Calculated properties

compound; space group; case; theory; remark; result; experiment
scandium oxide; R-3c; -; r²SCAN; -; compression modulus 189 GPa; Sc2O3 (Ia-3): bulk modulus 189 GPa (powder, equation of state)
Cu3LiS8; R-3; -; r²SCAN; -; "optical transmission window width above the lowest-energy plasmon 0.00 eV; bandwidth of hyperbolic dispersion 0.00 eV; CIELAB chroma C*ab 28; L* value 38; CIE a* 18; yellowness (b*) -22"; -
cadmium polonide; F-43m; -; r²SCAN; -; "density 6.93 g/cm^3; E_compound − E_competing phases -220 meV atom⁻¹; cohesive energy per atom 1.99 eV per atom"; density 7.2 g/cm³ (sphalerite)
Zr4CN2Cl2; P-3m1; -; Meep, on r²SCAN+D4; -; "WGP ER (λ = 193 nm) 35.5 dB; wire-grid polarizer transmittance at 193 nm 29 %"; -
Ba11GaBi9; Iba2; temperature: 300; Boltzmann equation in PET-MAD, on a structure that the potential relaxed and DFT didn't; -; "ratio of coherences' conductivity κC to total lattice thermal conductivity at 300 K (Boltzmann equation, machine-learned force field) 39.38 %; 4ph share of the total scattering rate of heat-carrying phonons at 300 K (phonon BTE with an ML potential) 5.8 %; phonon mean-free-path at a normalised accumulated thermal conductivity of 0.5 at 300 K (Peierls–Boltzmann equation, ML interatomic potential) 19.6 nm; κ_lat (a axis, 300 K, MLIP-BTE) 0.38 W/m·K; lattice contribution to the thermal conductivity along b at 300 K (Boltzmann transport, ML interatomic potential) 0.34 W/m·K; c-axis phonon thermal conductivity κph at T = 300 K (Boltzmann transport equation, MLFF) 0.36 W/m·K"; -
open-framework silicon (Si24); -; -; r²SCAN, without spin-orbit coupling, averaged at 300 K, over all directions; -; average effective mass of holes 0.30 m₀; Si (Fd-3m): hole mass 0.49 m_e (300 K)
wolframite InTaO4; P2/c; -; HSE; without LO-TO splitting; maximum zone-center phonon frequency (no LO-TO splitting) 831 1/cm; highest zone-centre phonon 829 cm⁻¹ (powder, Raman scattering)
BeZn2Se2Br2; P-4m2; -; r²SCAN; -; me* 0.26 m₀; -
Os3Sc3Ge2B; P-62m; -; r²SCAN; -; enthalpy of formation -0.7 eV per atom; -
lithium aluminate; I-42d; temperature: 300, mass of: Al, mass: 10.8; Boltzmann equation in r²SCAN, with Al's mass set to 10.8; -; "share of κ_lat due to interband phonon tunnelling at 300 K (r2SCAN, Boltzmann equation, mass substitution on one element) 1.00 %; four-phonon contribution to the total scattering rate of heat-carrying phonons at 300 K with one element's mass modified (BTE, r2SCAN) 6.0 %; phonon MFP at 50% κL accumulation at 300 K from the r2SCAN BTE with the atomic mass of one element modified 40.3 nm; lattice thermal conductivity along the a axis at 300 K from the Boltzmann transport equation in r2SCAN with the atomic mass of one element changed 29.53 W/m·K; κL along b at 300 K (r2SCAN, phonon BTE, modified mass for one element) 29.53 W/m·K; κph ∥ c (300 K, phonon BTE, DFT-r2SCAN, modified mass for one element) 38.57 W/m·K"; -
Lu2BaO4; Pnma; -; r²SCAN; -; net magnetization 0.0 Bohr magnetons per atom; -
Ta2AgKSi4O14; Pc; -; r²SCAN; -; volume per atom 14 Å3/atom; -